Q: What does DFT (r2SCAN) give for Zr3Co3Tl (#63)?
A: The volume is 17.4 Å³ per atom.

Task: estimate the r²SCAN+U result for CaMnSnO4 (#74).
Answer: volume 13.5 Å³ per atom

Task: estimate the DFT (r2SCAN) result for Ba4Pb3BiO12 (#10).
Answer: volume 16.0 Å³ per atom

Task: estimate the vdW-DF-cx result for Ca2ScO3 (P-3m1).
Answer: volume 12.4 Å³ per atom

Q: What does DFT (r2SCAN) give for Bi2GeO5 (#36)?
A: The volume is 14.7 Å³ per atom.
Measurements on it find a volume of 14.46 Å³/atom (diffraction).

Task: estimate the r²SCAN+rVV10 result for YCo2Ge2 (#139).
Answer: volume 15.6 Å³ per atom

Task: estimate the DFT-PBEsol result for Sc3AlC4 (#71).
Answer: volume 11.3 Å³ per atom

Q: What does r²SCAN+U give for Fe2O(SO4)2 (#64)?
A: The volume is 12.3 Å³ per atom.

Q: What does hybrid DFT (HSE06) give for Sr3As4 (#43)?
A: The volume is 28.8 Å³ per atom.
When it is measured, the volume is 28.30 Å³/atom (diffraction).

Q: What does r²SCAN+rVV10 give for Th3In (Pm-3m)?
A: The volume is 30.1 Å³ per atom.

Task: estimate the DFT (r2SCAN) result for Ba2YMn3O7 (#47).
Answer: volume 13.6 Å³ per atom

Task: estimate the r²SCAN+rVV10 result for AgSbSe (Pnma).
Answer: volume 28.9 Å³ per atom

Q: What does vdW-DF-cx give for Sb3Se2S (#164)?
A: The volume is 26.3 Å³ per atom.

Q: What does DFT (r2SCAN) give for Ga3VO7 (#160)?
A: The volume is 11.9 Å³ per atom.

Task: estimate the DFT (r2SCAN) result for Sc3Al (P63/mmc).
Answer: volume 21.8 Å³ per atom

Task: estimate the r²SCAN+rVV10 result for LiTa2Se4 (#164).
Answer: volume 19.6 Å³ per atom